GeBiSbTe4 (Cm) by rev-vdW-DF2 => ΔHf -0.13 eV/atom
Ag2Fe2Rh8AlGa3 (I4/mmm) by PET-OMat-S (machine-learned potential) => polycrystalline transverse sound velocity 2.510 km s⁻¹, ΘD (elastic) 345.8 K
CdZnO2 (Pna21), (010) surface, 3.4 Å film by HSEsol (remark: doubtful: it includes the strain energy of another functional's geometry) => E_surf 0.84 J/m2
AuInBi (P63mc) by r2SCAN => volume 26.7 Å^3/atom
Cs2SrMnBr6 (P-3m1) by r²SCAN+rVV10 => largest atomic spin magnetic moment 4.619 μ_B
AgTlO2 (R-3m) by MS-PBEl => near-Fermi-level density of states (DOS, window half-width ≈ 0.2 eV) 0.243 states/eV per atom, Fermi velocity averaged over the Fermi surface 2.323 10⁵ m/s
Sr2MgGa3Sn4 (C222), neutral Sn vacancy (site 2 of 3), 30-atom cell, from the pure elements by PET-OMAD-S (machine-learned potential) (remark: doubtful) => formation energy E_f 0.11 eV
KNa4I5 (I4/mmm) by HSE06 => calculated Eg (direct) 4.580 eV
2H-tantalum disulfide (P6_3/mmc), two-dimensional structure, layer count 1 by r2SCAN => work function φ 6.05 eV [measured: TaS2 (P63/mmc): work function 5.6 eV]
YbFe2 (P6_3/mmc) by PBEsol => spin polarization near the Fermi level -30.42 %, largest atomic spin magnetic moment 1.486 μ_B
Cu2SnP2 (P-3m1) by optPBE-vdW => near-Fermi-level density of states (DOS, window half-width ≈ 0.2 eV) 0.439 states/eV per atom
VMn3Te8, neutral V-on-Mn antisite in a sheet, 36-atom cell by HISS (remark: doubtful: the moment doesn't fit the electron count, so bands are partly filled on this k-mesh) => net spin magnetisation per cell 29.01 μ_B, largest atomic spin magnetic moment 4.096 μ_B
Sr4SnO6 (R-3c), In substituting for Sn, 1 in 4 by PET-OMat-S (machine-learned potential) => ΔE_sub 1.52 eV
Pb4SnS5(100) (C2/m), film thickness 12.0 Å by HSE06 => ionization potential 4.97 eV
CaAlSiH(11-20) (P3m1), film thickness 6.2 Å by PBEsol => work function φ 4.27 eV
MgSc2Ir(110) (P4/mmm), film thickness 13.2 Å by TM => calculated band gap 0.00 eV